formula & symmetry & system & functional & result & experiment \\
\hline
hexagonal AlO4N & #169 & - & r²SCAN & incompressibility 27 GPa & - \\
tetragonal AuLi8(100) surface & #139 & - & r²SCAN & surface energy per unit area 0.5 J m⁻² & - \\
Cu2Te & I4132 & no spin & r2SCAN+rVV10 & theoretical density 7.71 g/cm³; cohesive energy Ec 3.51 eV per atom; electronic density of states at the Fermi level N(EF) 0.162 per eV per atom & Cu2Te (hexagonal, P6/mmm): density = 7.41 g/cm³ (calculated density); Cu2Te (phase not stated): cohesive energy = 3.18 eV per atom (heats of formation) \\
trigonal Al8BC6N & #156 & - & r2SCAN+rVV10 & average volume per atom 11 Å^3/atom & - \\
rhombohedral VCr2MnTe6(10-11) surface & #148 & - & r²SCAN & surface energy per unit area 0.5 J m⁻² & - \\
triclinic Mo2SrO7 & #1 & - & r²SCAN & E_f -2.5 eV per atom & - \\
hexagonal BiNi2Mn & #194 & - & r2SCAN+rVV10 & max. atomic moment 3.89 μB; magnetisation μ0M 0.90 T; magnitude of the spin polarization at the Fermi level 1 %; energy of the lowest non-ferromagnetic order relative to the ferromagnetic state 23 meV per magnetic atom & - \\
orthorhombic Zr2HfSe4 & #58 & - & r2SCAN+rVV10 & E_f -1.5 eV per atom & - \\
rhombohedral W4Ta2Hf & #146 & - & r²SCAN & theoretical density 16.96 g/cm³; energy relative to competing phases 64 meV atom⁻¹; cohesive energy Ec 7.80 eV per atom; electronic density of states at the Fermi level N(EF) 0.42 per eV per atom & - \\
orthorhombic RhNiSe4 & #29 & - & r²SCAN & max. atomic moment 1.07 μB; magnetisation μ0M 0.00 T; magnitude of the spin polarization at the Fermi level 0.00 %; energy of the lowest non-ferromagnetic order relative to the ferromagnetic state -46 meV per magnetic atom & - \\
MnV11N6H2 & Pm & - & r²SCAN & calculated VBM–CBM gap 0.0 eV & - \\
cubic V2TiO4 & #227 & - & r2SCAN+U & calculated VBM–CBM gap 1.3 eV & - \\
Mn2Rh2S5 & R3m & - & r2SCAN+rVV10 & max. atomic moment 4.19 μB; energy of the lowest non-ferromagnetic order relative to the ferromagnetic state -93 meV per magnetic atom & - \\
ScSbO4 & P2/c & (010) surface & r²SCAN & surface energy per unit area 1.3 J m⁻² & - \\
CoGa4Al & I4/mcm & - & the RPA on formation and cohesion (on r2SCAN's orbitals) & cohesive energy E_coh from ACFDT-RPA 3.24 eV per atom & - \\
monoclinic Cr2FeNaO8 & #12 & - & r2SCAN+U & average volume per atom 13 Å^3/atom & - \\
Ba2ZrO4 & P21/c & - & r²SCAN & net spin moment 0.0 μ_B/atom & - \\
orthorhombic Pt4Si & #51 & - & r²SCAN & theoretical density 17.44 g/cm³; energy relative to competing phases 2 meV atom⁻¹; cohesive energy Ec 5.96 eV per atom; electronic density of states at the Fermi level N(EF) 0.63 per eV per atom & - \\
AlGeSe & P63mc & - & r2SCAN+rVV10 & theoretical density 4.10 g/cm³; energy relative to competing phases 11 meV atom⁻¹; cohesive energy Ec 4.08 eV per atom & - \\
brookite TiO2 & - & - & r2SCAN+rVV10 & E_f -3.4 eV per atom & formation enthalpy = -941.8 kJ/mol (brookite, 298 K) \\
monoclinic Sc2Zn2S5 & #8 & - & r2SCAN+rVV10 & average volume per atom 20 Å^3/atom & - \\
HfZrCo4Si2 & P-1 & - & r²SCAN & max. atomic moment 1.17 μB; magnetisation μ0M 0.00 T; magnitude of the spin polarization at the Fermi level 4 %; energy of the lowest non-ferromagnetic order relative to the ferromagnetic state -41 meV per magnetic atom & - \\
orthorhombic CrN & #59 & - & GGA-PBEsol & max. atomic moment 1.87 μB; magnetisation μ0M 0.00 T; magnitude of the spin polarization at the Fermi level 0.00 %; energy of the lowest non-ferromagnetic order relative to the ferromagnetic state -265 meV per magnetic atom & CrN (orthorhombic antiferromagnetic, Pnma): ordered moment = 2.36 μB (for Cr, neutron diffraction) \\
rhombohedral Ga3O4 & #160 & - & r²SCAN & calculated VBM–CBM gap 1.8 eV & - \\